Computed values

Sr3Al2Hf3O12 in R3, neutral Hf_Al defect (site 2 of 2), supercell size: 40 atoms / HISS (remark: doubtful: the moment doesn't fit the electron count, so bands are partly filled on this k-mesh) / theoretical widest gap near the Fermi level: 6.484 eV / theoretical gap between filled and empty levels: 0.000 eV / net spin moment of the cell: 0.758 μB / largest spin moment on one atom: 0.084 μB
γ′-trinickel aluminide in Pm-3m / LDA / density of states within about 0.4 eV of the Fermi level: 1.064 states/eV per atom / spin polarisation near the Fermi level: -13.38 % / largest spin moment on one atom: 0.158 μB [experiment: ordered moment 0.075 μB (cubic Cu3Au type (L1_2), for Ni, magnetisation)]
Ta6Mo5Co in Immm, (001) surface, 6.7 Å film / r2SCAN / density of states within about 0.2 eV of the Fermi level: 0.924 states/eV per atom / spin polarisation near the Fermi level: -5.43 % / largest spin moment on one atom: 1.650 μB
ZrVMoGa4 in I-4m2 / WC (remark: doubtful: it includes the strain energy of another functional's geometry) / energy of mixing from ZrV2Ga4 and ZrMo2Ga4 in the I4/mmm structure: -12.45 meV/atom
GaAl5Sb6 in R3, neutral H_i defect, vs. pure elements, 48 atoms/cell / r2SCAN / formation energy: 1.5 eV
Ta2S3 in P21/m / PET-OMAD-S (machine-learned potential) / volume: 17 Å³/atom
FrHO in Cmc21 / HSE06 / shear modulus (Hill average): 5.44 GPa / Young's modulus (Hill average): 13.39 GPa / Poisson's ratio (Hill average): 0.231 / longitudinal speed of sound in a polycrystal: 1.566 km/s / transverse speed of sound in a polycrystal: 0.926 km/s / elastic Debye temperature: 110.8 K
BaSr3Sb2O in I4mm, (100) face, film thickness 9.9 Å / r2SCAN / mean distance to the nearest neighbour: 2.840 Å / distance between the film's outermost nuclei: 7.974 Å / shortest distance between two atoms: 2.432 Å